DFT results

We ran Stillinger-Weber (force field) on a sheet of ordered W0.5Mo0.5S2 (+3.2% uniaxial strain along a shortest lattice vector) and found that its energy relative to the unstrained cell is 9.404 meV/atom and its uniaxial stress, positive in tension is 3.268 N/m.
When AuAlSSe (Pmn21) is calculated with MACE-MPA-0 (machine-learned potential) (remark: without LO-TO splitting), the top optical phonon is 360 cm-1.
We ran DFT-r2SCAN on orthorhombic cadmium metastannate and found that its energy of formation is -1.66 eV/atom.
When TiV3O8 (Cm) (-1.2% biaxial strain in the (001) plane) is calculated with DFT-r2SCAN, the net moment is 0.25 μB/atom.
We ran PBE+D3(BJ) on TaMoS3Se (P3m1) and found that its density is 6.703 g/cm³, its mean distance to the nearest neighbour is 2.456 Å, its lattice constant a is 3.257 Å, its lattice constant c is 12.19 Å and its mean distance from the Ta site to its 6 nearest neighbours is 2.510 Å.
We ran RPBE on TiPtSi (F-43m) and found that its volume is 17.4 Å³/atom.
When SnBi2P2I2 (R3m) (at 3 GPa) is calculated with PBE+D3(BJ), the volume is 26.7 Å³/atom.
We ran PET-OMat-S+D3(BJ) (machine-learned potential) on BiSbSTe2 (Cm) (-0.8% biaxial strain in the (100) plane) and found that its energy relative to the unstrained cell is 0.666 meV/atom and its mean in-plane stress, positive in tension is -0.435 GPa.
When HfWCSn (R3m) is calculated with MACE-MPA-0 (machine-learned potential), the lowest optical phonon at the zone centre (negative if imaginary) is 71.64 cm⁻¹.
When ZrZnP (P-62m) (+1.2% uniaxial strain along [0001]) is calculated with DFT-PBE, the volume is 16.3 Å³/atom.
When Na6ZnSb2 (C2/m) is calculated with RPBE, the density of states within about 0.2 eV of the Fermi level is 0.241 states/eV per atom.
When LiNbO2S (Cc) is calculated with SevenNet-0 (machine-learned potential), the volume is 14.0 Å³/atom.
When zinc-blende ZnS (F-43m) is calculated with GW (G0W0@PBE), the theoretical band gap is 3.12 eV. When it is measured, the band gap is 3.66 eV (zincblende, 300 K, direct).
When rhodium monotelluride (RhTe) (Fm-3m) is calculated with DFT-PBEsol, the bulk modulus is 139 GPa.
When Cs4InNbBr12 (R-3m) (-0.8% uniaxial strain along [11-20]) is calculated with DFT-PBEsol (remark: doubtful), the hole mass (harmonic mean over directions) is 2.176 m_e.
We ran DFT-PBEsol on Co2AgPd (P2/m) (-0.5% uniaxial strain along [001]) and found that its density of states within about 0.2 eV of the Fermi level is 1.193 states/eV per atom, its mean Fermi velocity is 2.773 10⁵ m/s, its spin polarisation near the Fermi level is -74.35 %, its largest spin moment on one atom is 1.810 μB, its energy relative to the unstrained cell is 0.236 meV/atom and its uniaxial stress, positive in tension is -1.029 GPa.
We ran SevenNet-l3i5 (machine-learned potential) on RuWO5 (Amm2) and found that its shear modulus (Hill average) is 66.55 GPa, its Young's modulus (Hill average) is 177.4 GPa, its Poisson's ratio (Hill average) is 0.333, its longitudinal speed of sound in a polycrystal is 6.444 km/s, its transverse speed of sound in a polycrystal is 3.225 km/s and its elastic Debye temperature is 452.0 K.
We ran rev-vdW-DF2 on a sheet of ordered W0.5Mo0.5O3 and found that its mean electron mass is 0.48 m_e.
We ran WC on Fe2Co2N (P4/mmm) (at 10 GPa) and found that its density of states within about 0.2 eV of the Fermi level is 0.959 states/eV per atom, its spin polarisation near the Fermi level is -22.75 % and its largest spin moment on one atom is 2.163 μB.
We ran revPBE on Nb2CrSi6 (C222) and found that its density of states within about 0.2 eV of the Fermi level is 0.423 states/eV per atom.
When ordered Ge1.5Si1.5C (Pmm2) (+2.4% biaxial strain in the (001) plane) is calculated with DFT-PBEsol, the volume is 16.0 Å³/atom.
When vanadium(III) oxychloride (VOCl) (Pmmn) is calculated with LDA (VWN), the density of states within about 0.2 eV of the Fermi level is 0.980 states/eV per atom, the spin polarisation near the Fermi level is 100 % and the largest spin moment on one atom is 1.656 μB. Measurements on VOCl (Pmmn) find an ordered moment of 1.3 μB (for V, roughly, at 2 K, by neutron diffraction, on a powder).
We ran DFT (LDA) on NbWTe4 (P-6m2) (remark: doubtful: it includes the strain energy of another functional's geometry) and found that its energy of formation is -0.26 eV/atom.
We ran DFT-PBE on yttrium oxide (Y2O3) (R-3c) and found that its static permittivity is 16.8. In the lab, Y2O3 (Ia-3) shows a static permittivity of 15 (approximate value).